Computed values

formula  symmetry  case  theory  remark  result  experimental value
Ca3V2O8  #12  -  PBE+U  -  net spin moment 0.00 μ_B/atom  -
AuCuPd  #10  -  MACE-MPA-0 (machine-learned potential)  -  atomic volume 15.4 Å^3/atom  -
PtSnO2  #166  in the PtCoO2 lattice  DFT (PBEsol)  -  calculated E_g 0.00 eV  -
KMgScN2  #115  [001] axis strained uniaxially by +1.6%  DFT (PBEsol)  without LO-TO splitting  highest phonon wavenumber at q = 0 (without LO–TO splitting) 503 1/cm  -
Zn3P2O8  #15  [001] axis strained uniaxially by -2.4%  DFT (PBE)  -  maximum first-shell bond length around phosphorus 1.580 angstrom; average lateral strain 0.570 %  -
SnGe4Te5  #8  -  DFT (PBEsol)  -  shortest Te nearest-neighbour distance 2.834 angstrom; maximum first-shell bond length around tellurium 3.235 angstrom  -
B2 RuAl  Pm-3m  -  DFT (r2SCAN)  -  elastic tensor component C44 137.2 GPa; Poisson's ratio from the Hill-averaged bulk and shear moduli 0.275; v_L (polycrystal) 6.914 km/s; transverse sound velocity v_t of the polycrystalline aggregate 3.853 km/s; Debye temperature from elastic constants 539.1 K  Poisson's ratio = 0.28 (polycrystal, experimental column of Table 8)
NiFe  Cm  +2% biaxial strain in the (001) plane, other dimensions held  DFT (PBE)  -  DOS near E_F (about ±0.2 eV) 0.809 states/eV per atom; spin polarisation near the Fermi level -59.37 %; largest on-site spin moment 2.757 μB; energy relative to the unstrained structure 10.40 meV per atom; mean in-plane stress σ_∥ (positive = tensile) 7.304 GPa  unstrained NiFe (alloy, Fm-3m): ordered moment = 2.6 μB (for Fe, neutron diffuse scattering)
CdSeO4  #63  [100] axis strained uniaxially by +2.25%  DFT (PBE)  -  unit-cell parameter a 5.821 angstrom; b lattice parameter 8.617 angstrom; unit-cell parameter c 7.292 angstrom; ρ 4.637 g/cc; average nearest-neighbour interatomic distance 1.766 angstrom; shortest Cd nearest-neighbour distance 2.247 angstrom  -
Ti4Hf4CN7  #38  at 5 GPa  DFT (PBEsol)  -  DOS near E_F (about ±0.4 eV) 0.324 states/eV per atom  -
NaLiTaNbO6  #146  -  HSE06@PBE  -  calculated E_g 5.09 eV  -
ZrTiO4  #166  at 6 GPa  DFT (PBEsol)  -  change in cell volume -2.182 %  -
WPdSi  #8  -  PET-OMAD-S (machine-learned potential)  -  bulk modulus K 225 GPa  -
A-type La2O3  -  -  GW (G0W0 from PBE)  -  calculated E_g 5.40 eV  band gap = 6.0 eV
MgCd2Te3  #119  -  MACE-MPA-0 (machine-learned potential)  -  heat of formation -0.62 eV/atom  -
rutile TiO2  -  ε_biax = -3% in the (110) plane  DFT-LDA  -  atomic volume 9.6 Å^3/atom  unstrained TiO2 (P42/mnm): volume = 10.38 Å³/atom (diffraction)
CdSb  #216  -  PET-OMat-S (machine-learned potential)  -  atomic volume 35.1 Å^3/atom  CdSb (Pbca): volume = 28.46 Å³/atom (diffraction)
HfSiC2  #8  -  MACE-MPA-0+D3(BJ) (machine-learned potential)  -  atomic volume 13.0 Å^3/atom  -
Sr2HfTiO6  #38  under biaxial strain of +3% in the (001) plane, other dimensions fixed  DFT-LDA  doubtful  reciprocal of the direction-averaged inverse hole effective mass 1.439 m₀  -
PbTiO2Se  #123  -  DFT (PBEsol)  -  heat of formation -1.62 eV/atom  -
PbSrTi2O6  #99  in the BaSrTi2O6 lattice  WC  doubtful  CBM effective mass 0.62 m₀  -
Sn3SiGe4  #146  -  DFT (r2SCAN)  -  atomic volume 24.6 Å^3/atom  -
Fe3PtB4  #6  -  DFT (PBEsol)  -  net spin moment 0.26 μ_B/atom  -
tetragonal SrHfO3  #140  [100] axis strained uniaxially by +1.5%  DFT (PBE)  -  unit-cell parameter c 8.304 angstrom; ρ 7.445 g/cc; average nearest-neighbour interatomic distance 2.197 angstrom; shortest Sr nearest-neighbour distance 2.646 angstrom; maximum first-shell bond length around strontium 2.933 angstrom; average lateral strain -0.344 %  unstrained SrHfO3 (perovskite): density = 7.74 g/cm³ (from unit-cell volume)